Q: What does r²SCAN+rVV10 give for MoSi2O7 (P4bm)?
A: The volume is 15.1 Å³ per atom.

Q: What does DFT-HSE06 give for orthorhombic BeAl<sub>2</sub>GeO<sub>6</sub> (Pnma) (NSP calculation)?
A: The volume is 8.4 Å³ per atom.

Task: estimate the DFT-r2SCAN result for tetragonal K<sub>3</sub>Tc<sub>2</sub>O<sub>4</sub>F<sub>3</sub> (I4/mmm).
Answer: volume 13.9 Å³ per atom

Task: estimate the DFT-r2SCAN result for HfNbS (P4/nmm).
Answer: volume 18.2 Å³ per atom

Task: estimate the DFT-r2SCAN result for Ag2HfGeO5 (Pnma).
Answer: volume 12.2 Å³ per atom

Task: estimate the DFT-r2SCAN result for orthorhombic Zn<sub>3</sub>MoO<sub>6</sub> (zinc molybdenum oxide) (Pban).
Answer: volume 12.1 Å³ per atom

Q: What does DFT-r2SCAN give for monoclinic Sr<sub>2</sub>ZnO<sub>2</sub>(SO<sub>4</sub>) (P2<sub>1</sub>)?
A: The volume is 14.6 Å³ per atom.

Q: What does DFT-r2SCAN give for Ta7B2 (Pmmn)?
A: The volume is 15.0 Å³ per atom.

Task: estimate the DFT-HSE06 result for Al6TaV3O16 (P1).
Answer: volume 10.8 Å³ per atom

Task: estimate the r²SCAN+rVV10 result for NbNF2 (P21/c).
Answer: volume 13.8 Å³ per atom

Q: What does r²SCAN+rVV10 give for monoclinic Si<sub>3</sub>As<sub>2</sub>Se<sub>3</sub> (P2<sub>1</sub>)?
A: The volume is 23.7 Å³ per atom.

Q: What does DFT-r2SCAN give for rhombohedral Ag<sub>3</sub>Fe<sub>3</sub>Al<sub>2</sub>O<sub>3</sub>F<sub>12</sub> (R32)?
A: The volume is 13.0 Å³ per atom.

Q: What does DFT-r2SCAN give for orthorhombic LaSi (lanthanum monosilicide) (Cmcm)?
A: The volume is 25.8 Å³ per atom.
Experiment gives LaSi (Pnma) a volume of 25.16 Å³/atom (diffraction).

Task: estimate the r²SCAN+rVV10 result for hexagonal HfS<sub>2</sub> (hafnium(IV) sulfide) (P6<sub>3</sub>/mmc).
Answer: volume 22.3 Å³ per atom

Task: estimate the DFT-r2SCAN result for hexagonal LaY<sub>2</sub>Bi<sub>2</sub>SeF (P6<sub>3</sub>/mmc).
Answer: volume 27.2 Å³ per atom

Q: What does DFT-r2SCAN give for orthorhombic intermetallic TiCo<sub>5</sub>Bi (Pmmn)?
A: The volume is 14.6 Å³ per atom.

Task: estimate the HSE06+D3 result for rhombohedral S (elemental sulfur) (R-3).
Answer: volume 22.4 Å³ per atom
In the lab, it shows a volume of 23.56 Å³/atom (183 K, diffraction).

Q: What does DFT-r2SCAN give for tetragonal Ti<sub>3</sub>V<sub>2</sub>N<sub>5</sub> (titanium vanadium nitride) (P4/mmm) (NSP calculation)?
A: The volume is 9.1 Å³ per atom.

Task: estimate the r²SCAN+rVV10 result for tetragonal MgMn<sub>2</sub>Te<sub>3</sub> (magnesium manganese telluride) (P4/nmm).
Answer: volume 27.8 Å³ per atom

Q: What does DFT-r2SCAN give for orthorhombic Ca<sub>2</sub>Pd<sub>2</sub>O<sub>5</sub> (calcium palladium oxide) (Pbam)?
A: The volume is 12.6 Å³ per atom.

Task: estimate the DFT-r2SCAN result for triclinic Ba<sub>3</sub>Zn<sub>3</sub>N<sub>4</sub> (barium zinc nitride) (P-1).
Answer: volume 20.8 Å³ per atom

Task: estimate the DFT-r2SCAN result for CaCeMnFeO6 (P21).
Answer: volume 11.2 Å³ per atom

Task: estimate the r²SCAN+rVV10 result for triclinic IrMoO<sub>5</sub> (iridium molybdenum oxide) (P-1).
Answer: volume 11.3 Å³ per atom

Q: What does DFT-r2SCAN give for triclinic Na<sub>2</sub>W<sub>4</sub>O<sub>13</sub> (sodium tetratungstate) (P-1)?
A: The volume is 13.3 Å³ per atom.

Task: estimate the DFT-r2SCAN result for rhombohedral Sr<sub>5</sub>VSb<sub>4</sub> (strontium vanadium antimonide) (R3).
Answer: volume 33.5 Å³ per atom

Task: estimate the DFT-r2SCAN result for hexagonal AlNb<sub>3</sub>O<sub>6</sub> (aluminum niobium oxide) (P6<sub>3</sub>22).
Answer: volume 11.0 Å³ per atom

Task: estimate the r²SCAN+U result for tetragonal Cu<sub>3</sub>Be<sub>2</sub>O<sub>5</sub> (copper beryllium oxide) (P4<sub>2</sub>/mmc).
Answer: volume 9.1 Å³ per atom

Q: What does r²SCAN+rVV10 give for trigonal intermetallic Cr<sub>2</sub>SnBi<sub>4</sub> (P-3m1)?
A: The volume is 27.7 Å³ per atom.

Task: estimate the r²SCAN+rVV10 result for hexagonal HgZn<sub>2</sub>O<sub>3</sub> (mercury zinc oxide) (P-62m).
Answer: volume 14.2 Å³ per atom

Q: What does r²SCAN+rVV10 give for CrTi3Se6S2 (C2/m)?
A: The volume is 20.9 Å³ per atom.

Q: What does r²SCAN+rVV10 give for triclinic TiSbTe<sub>4</sub> (P1)?
A: The volume is 31.2 Å³ per atom.

Task: estimate the r²SCAN+U result for orthorhombic DyNiPtO<sub>4</sub> (dysprosium nickel platinum oxide) (Pnma).
Answer: volume 11.2 Å³ per atom